Simulation summary

Q: What does DFT (r2SCAN) give for the lutetium ruthenium oxide Lu$_3$RuO$_7$ (space group Amm2, #38)?
A: The elastic tensor component C$_{11}$ is 316 GPa, the elastic tensor component C$_{12}$ is 129 GPa, the elastic tensor component C$_{13}$ is 85.0 GPa, the elastic tensor component C$_{22}$ is 301 GPa, the elastic tensor component C$_{23}$ is 102 GPa and the elastic tensor component C$_{33}$ is 171 GPa.

Task: estimate the DFT (r2SCAN) result for BaAu$_3$In$_2$ intermetallic (space group Cmcm, #63).
Answer: DOS at E$_F$ 0.48 per eV per atom

Task: estimate the hybrid DFT (HSE06) result for C6H16N6NiS2 (space group P-1).
Answer: calculated E$_g$^dir 3.49 eV and calculated E$_g$ (with SOC) 3.43 eV

Task: estimate the DFT (r2SCAN) result for Sc$_4$P$_3$S (space group Cmmm, #65).
Answer: Im ε$_{inter}$ at ħω = 3 eV 11 and Im ε$_{inter}$ at ħω = 5 eV 8.8

Task: estimate the DFT (r2SCAN) result for YAl2N3 (space group Cmc21).
Answer: Y 4d PDOS per atom integrated over occupied states 1.4, Y 4d-band center vs. VBM (occupied states) -2.25 eV, Al 3p PDOS per atom integrated over occupied states 0.8, Al 3p-band center vs. VBM (occupied states) -2.93 eV, N 2p PDOS per atom integrated over occupied states 4.5 and N 2p-band center vs. VBM (occupied states) -2.05 eV

Task: estimate the DFT (r2SCAN) result for Ni3Pd (space group P63/mmc).
Answer: net magnetization 0.64 μB/atom
Experimentally, Ni0.75Pd0.25 (alloy, Fm-3m) has a saturation moment per atom of 0.59 μB.

Q: What does DFT (r2SCAN) give for RhPt$_2$Ag intermetallic (space group R$\bar{3}$m, #166)?
A: The mean imaginary part of the interband dielectric function from 800 to 2500 nm is 69.

Task: estimate the r2SCAN+U result for the sodium iron indium oxide Na$_2$FeInO$_4$ (space group P2/m, #10).
Answer: largest spin magnetic moment in an atom-centered sphere 4.04 μB

Task: estimate the DFT (r2SCAN) result for the vanadium nickel silicide V$_2$Ni$_9$Si (space group P4/mmm, #123).
Answer: ρλ figure of merit along the worst transport axis 26.6 ×10⁻¹⁶ Ω m²

Q: What does DFT (r2SCAN) give for Zn$_2$Ga$_5$Al intermetallic (space group Immm, #71)?
A: The ΔH$_f$ is 0.12 eV per atom.

Task: estimate the DFT (r2SCAN) result for SrPt$_4$In$_6$ intermetallic (space group I$\bar{4}$2m, #121).
Answer: Pt 5d PDOS per atom integrated over occupied states 9.0, platinum 5d band centre (filled states only, Fermi level at zero) -3.30 eV, In 5s PDOS per atom integrated over occupied states 1.2, indium 5s band centre (filled states only, Fermi level at zero) -5.47 eV, In 5p PDOS per atom integrated over occupied states 2.0 and indium 5p band centre (filled states only, Fermi level at zero) -3.05 eV

Q: What does r2SCAN+U give for the sodium barium plutonium oxide NaBa$_2$PuO$_6$ (space group Fm$\bar{3}$m, #225)?
A: The abs(m$_{spin}$) on Pu (SOC) is 1.11 μB.